Compound  Space group  System  Theory  Remark  Result  expt.
ordered Ge0.25Si0.75 (1 0 0)  C2/m, No. 12  H-terminated 12.7 Å slab  HSE06@PBE  -  computed minimum direct band gap 1.613 eV  -
Sr2NF  R-3m, No. 166  -  SevenNet-l3i5+D3(BJ) (machine-learned potential)  without LO-TO splitting  ω_max(Γ) 396 cm⁻¹  -
ordered GaAs0.5P0.5  Cm, No. 8  -  GGA-PBEsol  -  shortest interatomic distance 2.344 Å  -
NiIBr  R3m, No. 160  atomically thin sheet, number of layers: 4  DFT-LDA  -  maximum atom-resolved spin moment 1.246 Bohr magnetons  -
SrScSn2Si2 (0 1 0)  Amm2, No. 38  6.4 Å thick layer  GGA-PBEsol  -  density of states N(E) averaged over approximately EF ± 0.2 eV 0.552 states/eV per atom  -
Ba3GaN3 (0001)  P63/m, No. 176  8.5 Å thick layer  PBE0@PBE  -  computed minimum direct band gap 2.310 eV  -
Mg2SnO4  Pbam  -  PBEsol+D3  -  computed E_gap 2.54 eV  -
Mg2Zn3CdSSe5  P3m1, No. 156  -  PET-OMAD-S (machine-learned potential)  -  mean atomic volume 24.0 Å³/atom  -
Li2Cu2SeTe  P4mm, No. 99  neutral antisite Te on the Se sublattice, 24 atoms per supercell, pure elements as reference  AM05  doubtful: it includes the strain energy of another functional's geometry  E_f 0.37 eV  -
YPb3  Pm-3m, No. 221  -  GGA-PBE  doubtful  density of states N(E) averaged over approximately EF ± 0.2 eV 0.573 states/eV per atom  -
LiMgN  P42/mmc  (101) surface, 11.5 Å film  HSE06@PBE  -  electron affinity (EA) 1.81 eV  -
Ti8CN7  Cmmm, No. 65  P substituting for N (site 1 of 3), with 14.3% phosphorus  WC  -  density of states N(E) averaged over approximately EF ± 0.4 eV 0.418 states/eV per atom  -
CsAgO  I4/mmm, No. 139  -  PBE+D3(BJ)  -  ΔHf -0.87 eV per atom  -
TlAlPSb  P3m1, No. 156  -  PBEsol+D3(BJ)  -  density of states N(E) averaged over approximately EF ± 0.4 eV 0.211 states/eV per atom  -
hcp Ag  P63/mmc  (10-10) surface, 14.9 Å film  GGA-PBEsol  doubtful  density of states N(E) averaged over approximately EF ± 0.2 eV 0.264 states/eV per atom  -
spinel CdAl2O4  -  -  GGA-PBE  -  computed E_gap 2.67 eV  -
SnGe  F-43m  neutral Ge vacancy, 32-atom cell, Sn-rich  r²SCAN  -  E_f 2.18 eV  -
rock salt TaC (0 0 1)  Fm-3m, No. 225  4.4 Å thick layer  GGA-PBEsol  -  surface energy 2.01 J/m^2  TaC (phase not stated): mean surface energy = 1.29 J/m² (1373 K)
FeCo  R-3m  -  GGA-PBEsol  -  cell length a 3.956 Å; lattice parameter c 4.843 Å; crystallographic density Dx 8.710 g cm⁻³; average nearest-neighbour interatomic distance 2.421 Å; average distance between Fe and its 8 nearest neighbours 2.422 Å  FeCo (wairauite, Pm-3m): density = 8.2 g/cm³
A15 V3Au  Pm-3n, No. 223  Cd substituting for Au, substitution level 1/8  GGA-PBEsol  doubtful  net magnetic moment of the simulation cell (spin only) 0.931 Bohr magnetons  -
SrSnS2 (0 1 0)  P21/c, No. 14  5.8 Å thick layer  HSE06@PBE  -  VBM depth below vacuum 4.23 eV  -
PdNi5 (1 0 0)  C2/m, No. 12  3.8 Å thick layer  GGA-PBEsol  -  work function 4.55 eV  -
zinc blende ZnSe (1 1 0)  F-43m, No. 216  6.0 Å thick layer  GGA-PBE  -  electron affinity (EA) 3.59 eV  electron affinity = 4.12 eV ((110) face, photoemission ionisation energy minus band gap)
Sr2NCl  R-3m, No. 166  neutral missing Cl atom, +1% biaxial (0001) strain, 28-atom supercell, elemental reference states  SevenNet-0+D3(BJ) (machine-learned potential)  -  E_f 4.72 eV  -